Calculated properties

| Compound | Symmetry | Theory | Remark | Result | observed |
|---|---|---|---|---|---|
| Mg4O7Zn3 | #166 | MACE-MPA-0+D3(BJ) (machine-learned potential) | - | G_VRH 89.31 GPa; isotropic Young's modulus in the Voigt–Reuss–Hill (VRH) scheme 227.9 GPa; elastic modulus C11 306.6 GPa; elastic modulus C12 105.3 GPa; elastic modulus C13 95.46 GPa; elastic modulus C33 319.2 GPa | - |
| Al2SSe2 | #109 | SevenNet-0 (machine-learned potential) | - | G_VRH 11.69 GPa; isotropic Young's modulus in the Voigt–Reuss–Hill (VRH) scheme 30.36 GPa; elastic modulus C11 58.97 GPa; elastic modulus C12 13.47 GPa; elastic modulus C13 10.37 GPa; elastic modulus C33 42.71 GPa | - |
| PdPt3Si4 | P-1 | PET-OMat-S (machine-learned potential) | - | G_VRH 63.62 GPa; isotropic Young's modulus in the Voigt–Reuss–Hill (VRH) scheme 169.4 GPa; highest zone-center phonon frequency of the computed cell 401.1 1/cm; energy per atom referenced to the Pm atomic arrangement -1.178 meV atom⁻¹; ν (Hill average) 0.332; polycrystalline longitudinal sound velocity 4.804 km/s | - |
| GeLaZn | #194 | PET-OMAD-S (machine-learned potential) | - | G_VRH 46.64 GPa; isotropic Young's modulus in the Voigt–Reuss–Hill (VRH) scheme 115.2 GPa; elastic modulus C11 149.0 GPa; elastic modulus C12 36.76 GPa; elastic modulus C13 48.50 GPa; elastic modulus C33 95.37 GPa | - |
| CdPbSn2Te4 | #65 | PET-OMat-S (machine-learned potential) | - | G_VRH 18.06 GPa; isotropic Young's modulus in the Voigt–Reuss–Hill (VRH) scheme 47.44 GPa; ν (Hill average) 0.314; polycrystalline longitudinal sound velocity 3.121 km/s; polycrystalline transverse sound velocity 1.626 km/s; elastic Debye temperature θ_D 169.8 K | - |
| CoFeNiPt | #10 | PET-OMat-S (machine-learned potential) | - | G_VRH 89.61 GPa; isotropic Young's modulus in the Voigt–Reuss–Hill (VRH) scheme 232.9 GPa; ν (Hill average) 0.299; polycrystalline longitudinal sound velocity 5.050 km/s; polycrystalline transverse sound velocity 2.703 km/s; elastic Debye temperature θ_D 387.5 K | - |
| AuCu4NiSn2 | #38 | SevenNet-0 (machine-learned potential) | - | G_VRH 19.66 GPa; isotropic Young's modulus in the Voigt–Reuss–Hill (VRH) scheme 56.04 GPa; ν (Hill average) 0.425; polycrystalline longitudinal sound velocity 3.821 km/s; polycrystalline transverse sound velocity 1.380 km/s; elastic Debye temperature θ_D 189.1 K | - |
| Cu2FeAl | Fm-3m | PET-OMat-S (machine-learned potential) | not the ground state | G_VRH 27.89 GPa; isotropic Young's modulus in the Voigt–Reuss–Hill (VRH) scheme 77.77 GPa; elastic modulus C11 123.4 GPa; elastic modulus C12 121.8 GPa; elastic modulus C44 89.02 GPa; ν (Hill average) 0.394 | - |
| Ac2MgO4 | #139 | PBEsol | - | G_VRH 79.89 GPa; isotropic Young's modulus in the Voigt–Reuss–Hill (VRH) scheme 201.9 GPa; elastic modulus C11 259.2 GPa; elastic modulus C12 63.83 GPa; elastic modulus C13 96.27 GPa | - |
| Ca2MgO7Si2 | #113 | r2SCAN | - | G_VRH 42.09 GPa; isotropic Young's modulus in the Voigt–Reuss–Hill (VRH) scheme 110.6 GPa; elastic modulus C11 161.8 GPa; elastic modulus C12 88.25 GPa; elastic modulus C13 56.20 GPa | C11 175 GPa (295 K, piezoelectric resonance), C13 66 GPa (295 K, piezoelectric resonance) |
| Cu2CdSiSSe3 | Cm | PET-OMat-S (machine-learned potential) | - | G_VRH 24.62 GPa; isotropic Young's modulus in the Voigt–Reuss–Hill (VRH) scheme 65.34 GPa; ν (Hill average) 0.327; polycrystalline longitudinal sound velocity 4.357 km/s; polycrystalline transverse sound velocity 2.210 km/s; elastic Debye temperature θ_D 262.8 K | - |
| Al2As3In4Sb3 | #115 | PET-MAD-S 1.6 (machine-learned potential) | - | G_VRH 25.74 GPa; isotropic Young's modulus in the Voigt–Reuss–Hill (VRH) scheme 66.28 GPa; elastic modulus C11 90.29 GPa; elastic modulus C12 24.43 GPa; elastic modulus C13 40.66 GPa; elastic modulus C33 76.44 GPa | - |